Computed values

| crystal | symmetry | system | theory | remark | result | experiment |
|---|---|---|---|---|---|---|
| Zr2HfCN2 | P3m1 | on the lattice of Ti2HfCN2 | GGA-PBE | - | density of states within about 0.2 eV of the Fermi level 0.250 states/eV per atom | - |
| 4H-SiC | P63mc | started as P63mc (form 1) | GGA-PBEsol | - | formation energy -0.27 eV per atom | formation enthalpy -66.6 kJ/mol (4H) |
| Sb2Te3 | - | isolated sheet | SevenNet-l3i5 (machine-learned potential) | without LO-TO splitting | highest zone-center phonon frequency 166 cm⁻¹ | - |
| 1T-HfSe2 | P-3m1 | - | optB88-vdW | - | lowest optical phonon at the zone centre (negative if imaginary) 95.24 cm⁻¹ | - |
| BaGaLiP2 | I-4m2, tetragonal | [001] axis strained uniaxially by +1% | PBE+D3 | - | computed band gap 0.61 eV | - |
| Al2NP | R3m, rhombohedral | - | r²SCAN | - | volume 15.1 Å³ per atom | - |
| Mo9NiSi6 | I-42m, tetragonal | - | GGA-PBE | - | largest spin moment on one atom 0.000 μB | - |
| As2CrMnNi2 | P-62m, hexagonal | (0001) plane strained biaxially by +1.5% | GGA-PBEsol | - | strain normal to the (0001) plane -1.566 % | - |
| Br3Cs2I3Sn2 | Pmmm, orthorhombic | biaxially strained by +1.5% in the (001) plane, cell otherwise fixed | GGA-PBE | - | computed band gap 0.60 eV | unstrained Br3Cs2I3Sn2 (alloy, Pm-3m): band gap 1.56 eV (diffuse reflectance) |
| F2OPbSn | Pmmn, orthorhombic | - | GGA-PBEsol | - | lattice constant a 7.955 Å; lattice constant b 7.971 Å; lattice constant c 5.584 Å; density 7.127 g/cm³; mean distance to the nearest neighbour 2.281 Å | - |
| FeGeIrV | F-43m, cubic | - | GGA-PBE | not the ground state | density of states within about 0.2 eV of the Fermi level 0.784 states/eV per atom; mean Fermi velocity 1.939 10⁵ m/s; largest spin moment on one atom 1.815 μB | - |
| Si6TaTiV | P2, monoclinic | (001) plane strained biaxially by -3% | GGA-PBEsol | - | volume 12.9 Å³ per atom | - |
| HfRhSi | P-62m, hexagonal | - | PW91 | - | density of states within about 0.2 eV of the Fermi level 0.594 states/eV per atom | - |
| ordered Ge0.25Si0.75 | P3m1, trigonal | (0001) plane strained biaxially by +2.4% | CHGNet 0.3.0 (machine-learned potential) | - | energy relative to the unstrained cell 6.725 meV/atom; mean in-plane stress, positive in tension 1.857 GPa | - |
| MnCd | Pm-3m | - | r²SCAN | - | computed band gap 0.00 eV | - |
| AlB2-type ZrB2 | P6/mmm | +3.6% uniaxial strain along [11-20], other dimensions held | PET-OMat-S (machine-learned potential) | - | energy relative to the unstrained cell 20.01 meV/atom; uniaxial stress, positive in tension 16.65 GPa | - |
| Sn2GeSi | R3m | - | r²SCAN+D3(BJ) | - | density of states within about 0.2 eV of the Fermi level 0.135 states/eV per atom | - |
| rutile GeO2 | P42/mnm | started as Pnnm | GGA-PBE | - | computed smallest direct gap 1.200 eV | band gap 4.68 eV (rutile) |
| CoHf6Ni3Si6 | Cm, monoclinic | - | GGA-PBEsol | - | formation energy -0.94 eV per atom | - |
| GeO8Si2Ti | P3m1, trigonal | at 5 GPa | HSEsol | - | computed band gap 6.30 eV | - |
| HfO4Si | Cmmm, orthorhombic | - | PW91 | - | computed smallest direct gap 1.946 eV | - |
| O6PbRu2Sr | I-42m, tetragonal | (110) plane strained biaxially by +1% | GGA-PBEsol | - | net magnetic moment 0.31 μB per atom | - |
| Zr5WN6 | C2/m | - | optB88-vdW | - | density of states within about 0.4 eV of the Fermi level 0.383 states/eV per atom | - |
| BiClMnS2 | C2/m, monoclinic | (001) plane strained biaxially by +3% | GGA-PBEsol | - | net magnetic moment 1.00 μB per atom | - |
| H2HgGeO4 | Pmc21 | on the lattice of H2HgSiO4 | r²SCAN | doubtful: a control may not isolate what it is meant to, or may not be quite as described | computed smallest direct gap 0.971 eV | - |
| As2BaPt2Sr | P-3m1, trigonal | [11-20] axis strained uniaxially by -1% | PET-OMAD-S (machine-learned potential) | - | volume 24.3 Å³ per atom | - |
| ordered Zr0.25Ti0.75O2 | P-4m2, tetragonal | (001) plane strained biaxially by +2.4% | GGA-PBE | - | lattice constant a 3.954 Å; lattice constant c 9.701 Å; density 3.973 g/cm³; mean distance to the nearest neighbour 1.979 Å; shortest distance from Zr to its first shell of neighbours 2.055 Å; longest distance from Zr to its first shell of neighbours 2.178 Å | - |
| bcc Ag | - | - | GGA-PBEsol | - | density of states within about 0.2 eV of the Fermi level 0.280 states/eV per atom; mean Fermi velocity 13.74 10⁵ m/s | - |
| GaN | P6_3/mmc, hexagonal | - | DFT-LDA | without LO-TO splitting | highest zone-center phonon frequency 749 cm⁻¹ | GaN (F-43m): highest zone-centre phonon 552 cm⁻¹ |
| Be3MnCoZn3 | P-4m2 | - | GGA-PBE | doubtful: it includes the strain energy of another functional's geometry | formation energy 0.05 eV per atom | - |
| GeSnZr2O6 | P4/mmm | at 4 GPa | GGA-PBEsol | - | lattice constant a 4.080 Å; lattice constant c 8.159 Å; density 5.743 g/cm³; mean distance to the nearest neighbour 2.202 Å; mean distance from the Ge site to its 12 nearest neighbours 2.868 Å | - |
| ordered Nb0.5Ta0.5C | P4/mmm, tetragonal | - | r²SCAN | - | volume 11.3 Å³ per atom | - |